Computed values

Q: What does r2SCAN meta-GGA give for La₄Mn₃O₁₂ [R-3]?
A: The calculated direct band gap is 0.77 eV.

Q: What does HSE06 hybrid DFT give for SrAgSb [P6₃/mmc]?
A: The calculated direct band gap is 0.89 eV.

Q: What does HSE06 hybrid DFT give for RbCuCd3S4 [R3m]?
A: The calculated direct band gap is 1.13 eV.

Task: estimate the r2SCAN+U result for LiNiMnF₆ [P4₂nm].
Answer: calculated direct band gap 1.54 eV

Task: estimate the r2SCAN+U+rVV10 result for MnCl₂ (manganous chloride) [Pn-3m].
Answer: calculated direct band gap 4.78 eV

Task: estimate the HSE06 hybrid DFT result for NaLi5(CO3)3 [Pm].
Answer: calculated direct band gap 6.63 eV, crystal density 2.24 g/cm3 and energy above the convex hull of competing phases 28 meV/atom

Task: estimate the r2SCAN meta-GGA result for Lu₄YAc₃O₁₂ [Pm].
Answer: calculated direct band gap 4.78 eV

Task: estimate the DFT (PBE) result for OH₃F [R3m].
Answer: calculated direct band gap 7.04 eV

Q: What does r2SCAN0 give for MgZrF6 [P312]?
A: The calculated direct band gap is 10.65 eV, the crystal density is 3.65 g/cm3 and the energy above the convex hull of competing phases is 23 meV/atom.

Q: What does HSE06 hybrid DFT give for KVO3 [Pnma]?
A: The calculated direct band gap is 4.72 eV.
In the lab, KVO3 (Pbcm) shows a band gap of 3.1 eV (powder, 295 K, diffuse reflectance).

Q: What does HSE06 hybrid DFT give for CuB₃As₂S₂ [Pmn2₁]?
A: The calculated direct band gap is 0.58 eV.

Q: What does HSE06 hybrid DFT give for Zn2Al2TaN5 [Cmc21]?
A: The calculated direct band gap is 3.60 eV.

Task: estimate the HSE06 hybrid DFT result for Cu₃TeS₃Br [R3m].
Answer: calculated direct band gap 2.00 eV

Q: What does HSE06 hybrid DFT give for LiAlO2 [I41/amd]?
A: The calculated direct band gap is 8.32 eV.

Task: estimate the HSE06 hybrid DFT result for CsBiP₂S₆ [P-1].
Answer: calculated direct band gap 3.22 eV

Task: estimate the HSE06 hybrid DFT result for CaAl2Se4 [R-3m].
Answer: calculated direct band gap 1.68 eV

Task: estimate the HSEsol result for Rb₂SnAs₂S₆ [P-3].
Answer: calculated direct band gap 2.11 eV, crystal density 3.63 g/cm3 and energy above the convex hull of competing phases -34 meV/atom

Task: estimate the r2SCAN+rVV10 result for H₂₆Si₁₄C₅O₂₅ [P1].
Answer: calculated direct band gap 7.29 eV

Q: What does HSE06 hybrid DFT give for LiNbO₃ (lithium metaniobate) [R-3]?
A: The calculated direct band gap is 5.69 eV, the crystal density is 4.12 g/cm3 and the energy above the convex hull of competing phases is 72 meV/atom.
Experimentally, LiNbO3 (R3c) has a smallest direct gap of 3.8 eV (single crystal, optical absorption). Experimentally, LiNbO3 (trigonal, R3c) has a density of 4.64 g/cm³ (X-ray density).

Task: estimate the HSE06 hybrid DFT result for Mg₂NCl (magnesium nitride chloride) [P4/nmm].
Answer: calculated direct band gap 2.05 eV

Q: What does r2SCAN meta-GGA give for Na₂ZnTiO₄ [Pc]?
A: The calculated direct band gap is 4.23 eV.

Task: estimate the r2SCAN meta-GGA result for MnO2 [Pa-3].
Answer: calculated direct band gap 1.27 eV
In the lab, MnO2 (β, P42/mnm) shows a band gap of 0.26 eV.

Task: estimate the r2SCAN meta-GGA result for Rb₆Fe₂Ge₅As₇ [Cm].
Answer: calculated direct band gap 0.51 eV

Q: What does r2SCAN+U give for ZrVO₃(PO₄) [R3m]?
A: The calculated direct band gap is 3.47 eV.

Q: What does HSE06 hybrid DFT give for RbPbF3 [Pnma]?
A: The calculated direct band gap is 5.92 eV.

Q: What does HSE06+D3 give for LiAuBr₄ [C2/c]?
A: The calculated direct band gap is 2.04 eV, the crystal density is 5.62 g/cm3 and the energy above the convex hull of competing phases is -34 meV/atom.

Q: What does HSE06 hybrid DFT give for K₄CdZnS₄ [Pccm]?
A: The calculated direct band gap is 3.50 eV.

Q: What does r2SCAN+D4 give for SbF₅ (antimony(V) fluoride) [C2/m]?
A: The calculated direct band gap is 5.25 eV.

Task: estimate the DFT (PBE) result for KEu₂TaO₅ [Immm].
Answer: calculated direct band gap 0.27 eV

Q: What does HSE06 hybrid DFT give for Sn₄GeTe₄Se [R3m]?
A: The calculated direct band gap is 0.45 eV.

Q: What does r2SCAN+D4 give for Au₃IBr [Cmcm]?
A: The calculated direct band gap is 1.74 eV.

Task: estimate the r2SCAN+rVV10 result for NiH₃AsO₆ [P6₃].
Answer: calculated direct band gap 1.88 eV